monoclinic NiZr$_2$S$_4$ in Cm, no. 8 was studied in DFT (PBEsol), where its volume equals 19 Å³/atom.
A neutral Sr-site vacancy (VSr) (8-fold site) in tetragonal Ti$_2$Sr$_2$O$_5$ in P4/mmm, no. 123 (36-atom simulation cell) was studied in BEEF-vdW, where its density of states within about 0.4 eV of the Fermi level equals 0.378 states/eV per atom.
Within DFT (PBEsol), Zr substituting for Ti in TiWMn4 in F-43m (1 in 4) is found to have a substitution energy of 0.5 eV.
Within DFT (LDA), the (100) surface of SrHfPt in P4/nmm (7.0 Å film) is found to have a work function of 2.5 eV.
Within LDA+SOC, As incorporated on the Se sublattice (AsSe) (site 2 of 3) in trigonal La$_2$Cs$_2$SSe$_3$ in P3m1, no. 156 (16.7% As doping) (remark: doubtful: the moment doesn't fit the electron count, so bands are partly filled on this k-mesh) is found to have a net spin moment of the cell of 0.558 μB, a largest spin moment on one atom of 0.192 μB and a largest orbital moment on one atom, in size of 0.020 μB.
hexagonal RuMoNbC in P-6m2, no. 187 was studied in rev-vdW-DF2, where its density of states within about 0.2 eV of the Fermi level equals 0.612 states/eV per atom.
tetragonal Ga$_2$PdMn in P4/mmm, no. 123 was studied in DFT (PBEsol), where its volume equals 13 Å³/atom.
Within WC, a (10-10)-oriented hexagonal CuY$_3$Mg$_3$Ge$_2$ surface in P-62m, no. 189 (thickness t = 12.4 Å) is found to have a density of states within about 0.2 eV of the Fermi level of 0.492 states/eV per atom.
Within PBE0, N incorporated on the O sublattice (NO) (site 2 of 3) in MnSr$_2$Ge$_2$O$_7$ melilite (on 1 of 28 sublattice sites) (remark: doubtful: the run may have ended in a false, metastable or unconverged electronic or spin state) is found to have a theoretical widest gap near the Fermi level of 2.336 eV and a theoretical gap between filled and empty levels of 0.000 eV. Experiment gives undoped MnSr2Ge2O7 (P-421m) a band gap of 3.5 eV (powder, diffuse reflectance).
Within hybrid DFT (HSE06), monoclinic IrBa$_3$O$_6$ in C2/m, no. 12 (remark: not the ground state) is found to have a largest spin moment on one atom of 1.482 μB.
Ti incorporated on the Cu sublattice (TiCu) in 3R-CuLaO$_2$ (on 1 of 8 sublattice sites) was studied in r2SCAN+rVV10 (remark: doubtful: differences from other cells or methods may come from unequal k-meshes, smearings or other settings), where its largest spin moment on one atom equals 1.211 μB.
Within HISS+SOC, a two-dimensional (2D) nanosheet of W$_2$NbS$_5$Te is found to have a density of states within about 0.4 eV of the Fermi level of 0.208 states/eV per atom.
Within DFT (LDA), rhombohedral CuCo$_3$YMg in R3m, no. 160 (remark: doubtful: it includes the strain energy of another functional's geometry) is found to have an energy of mixing from MgYCu4 and MgYCo4 in the F-43m structure of 17.82 meV/atom.
a (100)-oriented tetragonal Ir$_4$Ru$_5$ surface in I4/mmm, no. 139 (thickness t = 8.0 Å) was studied in DFT (PBEsol), where its surface energy equals 3.4 J/m2.
The (100) surface of Ir2NiO6 in P42/mnm (6.6 Å film) was studied in DFT (LDA), where its magnetic moment equals 0.1 μB/atom.
a (100)-oriented tetragonal Ga$_2$ZnMn$_5$ surface in I4/mmm, no. 139 (thickness t = 9.4 Å) was studied in DFT (PBEsol) (remark: doubtful), where its density of states within about 0.2 eV of the Fermi level equals 0.833 states/eV per atom, its spin polarisation near the Fermi level equals -21.62 % and its largest spin moment on one atom equals 3.032 μB.